Calculated properties

Within DFT (PBEsol), Sn3GeSi2N8 in Pm (+1% biaxial strain in the (001) plane) is found to have a longest Sn bond length in the first coordination shell of 2.083 angstrom and an out-of-plane strain ε_⊥ for the (001) orientation of -0.883 %. Within DFT-LDA, O2 Sn1 Zn1 in P4mm is found to have a volume per atom of 16 A^3/atom. Within r2SCAN meta-GGA, Hf1 N2 Zr1 in P6̄m2 ((0001) in-plane biaxial strain of +3%, no out-of-plane cell relaxation) is found to have a density of states N(E) averaged over approximately E_F ± 0.4 eV of 0.236 states/eV per atom. Within DFT (PBEsol), KTiOSe in Pmm2 (+0.75% biaxial strain in the (100) plane) is found to have a density of states N(E) averaged over approximately E_F ± 0.2 eV of 0.539 states/eV per atom, a ⟨v_F⟩ of 1.993 10⁵ m/s, a degree of spin polarisation around E_F of 95.48 %, a highest spin magnetic moment among all atomic sites of 0.572 μB, a strain energy of 0.599 meV/atom and an average in-plane normal stress (+ tensile, − compressive) of 0.723 GPa. Within LAK, GaAlNAs in P3m1 is found to have a volume per atom of 17 A^3/atom. Rb4SeS4 in P-43m (+4.5% shear strain between [110] and [001]) was studied in HSE06@PBE, where its calculated minimum direct band gap equals 1.866 eV. Ir1 Si1 in Pm3̄m was studied in PW91 (remark: doubtful: the cell is unstable against strain in DFT), where its C11 equals 119.0 GPa, its C12 equals 305.0 GPa and its C44 equals 83.68 GPa. Co2 Fe1 Mn1 Ni4 in Pmm2 (uniaxial strain ∥ [001]: +3.6%) was studied in DFT (PBEsol), where its longest Fe bond length in the first coordination shell equals 2.494 angstrom and its mean lateral strain ε_lat equals -1.185 %. rhombohedral BaTiO₃ was studied in PBE0, where its calculated minimum direct band gap equals 4.888 eV. In the lab, BaTiO3 (P4mm) shows a smallest direct gap of 3.05 eV (298 K, optical absorption). Cu2InAlSe4 in I-4 was studied in GLLB-SC, where its direction-averaged hole mass m_h (harmonic mean) equals 0.282 m₀. Within PBE+D3(BJ), WS2 in P63/mmc (-2.4% uniaxial strain along [11-20]) is found to have a volume per atom of 17 A^3/atom. In experiments on unstrained WS2 (P63/mmc), the volume is 17.68 Å³/atom (diffraction). Within DFT-LDA, Al2 S1 Se1 in P6̄m2 (remark: doubtful: it includes the strain energy of another functional's geometry) is found to have an enthalpy of formation of -0.8 eV per atom.